Crystal & Symmetry & Case & Theory & Remark & Result & expt. \\
\hline
ordered ScSe$_{0.5}$S$_{0.5}$ & R3m, No. 160 & (11-20) slab, film thickness 5.5 Å & PET-OMat-S (machine-learned potential) & - & surface energy 0.99 J/m2 & - \\
Bi$_2$PtSe & R-3m, No. 166 & (11-20) slab, film thickness 4.0 Å & r2SCAN meta-GGA & - & surface energy 0.32 J/m2 & - \\
CoRu$_3$Sc$_4$ & I4/mmm, No. 139 & (100) slab, film thickness 8.9 Å & SevenNet-0 (machine-learned potential) & - & surface energy 1.65 J/m2 & - \\
indium dibromide & Pnna, No. 52 & (001) slab, film thickness 10.3 Å & MS1 & - & ionization potential 6.77 eV & - \\
Cu$_3$Pt$_2$ & C2/m, No. 12 & V$_\text{Pt}^{0}$, Pt-rich case, periodic cell with 30 atoms & DFT (PBEsol) & - & formation energy 1.42 eV & - \\
IrRh$_6$Sc & Fm-3m, No. 225 & Zr$_\text{Sc}$, 1 in every 4 substituted & BLYP & doubtful: it includes the strain energy of another functional's geometry & substitution energy 0.14 eV & - \\
BaIrO$_2$ & Cmcm, No. 63 & - & DFT (PBEsol) & - & volume 16.8 Å³/atom & - \\
ordered Sn$_{0.125}$Ge$_{0.8125}$Si$_{0.0625}$ & P3m1, No. 156 & - & AM05 & - & calculated gap between filled and empty levels 0.000 eV & - \\
rock-salt CdS & Fm-3m & - & r2SCAN meta-GGA & - & lattice constant a 5.453 Å & a = 5.464 Å (powder) \\
HfS$_4$Se$_2$Sn$_2$ & C2/m, No. 12 & sheet, thickness of 2 layers & r²SCAN+rVV10 & - & electron effective mass 0.63 m_e & - \\
Y3ScAl4O12 & Pm & - & SevenNet-0 (machine-learned potential) & - & transverse speed of sound in a polycrystal 4.500 km/s; elastic Debye temperature 686.7 K & - \\
AlNi$_7$ & I4/mmm, No. 139 & - & DFT (PBEsol) & - & lowest optical phonon at the zone centre (negative if imaginary) 156.6 cm⁻¹ & - \\
AgCa$_6$Pd$_5$ & Cmmm, No. 65 & V$_\text{Pd}^{0}$ (site 3 of 3), 36-atom supercell & DFT (PBEsol) & - & density of states within about 0.4 eV of the Fermi level 0.367 states/eV per atom & - \\
ordered Si$_{0.5}$Ge$_{0.5}$ & Pmma, No. 51 & (100) slab, H-passivated thin film, t = 7.8 Å & HSE06 hybrid DFT & - & electron affinity 3.19 eV & - \\
RuScSi & P-62m, No. 189 & Ga$_\text{Si}$ (9-fold site), 1 in every 9 substituted & HSE03 & - & density of states within about 0.4 eV of the Fermi level 0.151 states/eV per atom & - \\
Al$_2$CaSe$_4$ & I422, No. 97 & (100) slab, film thickness 11.2 Å & SCAN & - & electron affinity 3.19 eV & - \\
Ru$_3$Si$_2$W & P4/mmm, No. 123 & - & EV93 & - & density of states within about 0.4 eV of the Fermi level 0.408 states/eV per atom & - \\
FrYO2 & P63/mmc & N substituting for O, 1 in 16 & HSE06 hybrid DFT & - & calculated gap between filled and empty levels 1.958 eV; net spin moment of the cell 1 μB; largest spin moment on one atom 0.782 μB & - \\
AlB$_6$N$_7$ & C2, No. 5 & V$_\text{N}^{0}$ (site 3 of 4), 56-atom supercell & r2SCAN meta-GGA & - & net spin moment of the cell 1 μB; largest spin moment on one atom 0.101 μB & - \\
Al$_2$CuMo$_4$Nb & Pm, No. 6 & - & vdW-DF3-opt1 & - & density of states within about 0.4 eV of the Fermi level 0.628 states/eV per atom & - \\
FeMnTi$_2$ & P4/mmm, No. 123 & - & SevenNet-0 (machine-learned potential) & without LO-TO splitting & highest zone-center phonon 288 cm-1 & - \\
ordered W$_{0.25}$Mo$_{0.75}$C & Pmn2$_1$, No. 31 & (100) slab, film thickness 4.3 Å & PET-OMAD-S (machine-learned potential) & - & surface energy 3.74 J/m2 & - \\
Pb$_4$Se$_4$SnTe & Cm, No. 8 & Al$_\text{Pb}$ (site 2 of 4), 1 in every 12 substituted & rMS-RPBEl & - & calculated widest gap near the Fermi level 0.533 eV; calculated gap between filled and empty levels 0.000 eV & undoped Pb4Se4SnTe (alloy, Fm-3m): band gap = 0.14 eV (300 K, handbook value) \\
BrHIY & P-6m2, No. 187 & Hf$_\text{Y}$ (site 2 of 2), 1 in every 8 substituted & optB88-vdW & doubtful: it includes the strain energy of another functional's geometry & substitution energy 3.20 eV & - \\
CGe$_3$Si$_4$ & I-42m, No. 121 & (100) slab, film thickness 10.5 Å & r²SCAN+SOC & - & ionization potential 4.99 eV & - \\
IrRh$_2$Zn$_3$Zr$_3$ & P31m, No. 157 & N$_\text{i}^{0}$, supercell size: 27 atoms, reference: pure elements & optB88-vdW & doubtful: it includes the strain energy of another functional's geometry & formation energy -1.28 eV & - \\
CaSr$_5$Zn$_6$ & Cmmm, No. 65 & - & HISS & - & calculated band gap 0.00 eV & - \\
Co2Ni3Ru3Ge2Si6 & P1 & - & HSE06 hybrid DFT & doubtful: it includes the strain energy of another functional's geometry & formation energy -0.50 eV/atom & - \\
ordered Zr$_{0.75}$Ti$_{0.25}$Pd$_3$ & P-3m1, No. 164 & - & r2SCAN meta-GGA & - & formation energy -0.80 eV/atom & - \\
CGa$_2$Mo$_2$ & P6$_3$/mmc, No. 194 & substitutional vanadium on the Mo site, dopant: V, 25% & PBEsol+DMFT & - & largest lasting moment of a d shell in the paramagnet 0.228 μB; largest instantaneous moment of a d shell 1.806 μB & - \\
Cu$_2$GeO$_4$ & C2/c, No. 15 & Zn$_\text{Ge}$, 1 in every 4 substituted & DFT (PBEsol) & doubtful: it relaxed to a cell whose proportions differ from the given one's by over 8% & calculated gap between filled and empty levels 0.000 eV & - \\
Cr3Si-type triniobium aluminide & - & - & HISS+SOC & - & density of states within about 0.4 eV of the Fermi level 0.983 states/eV per atom & - \\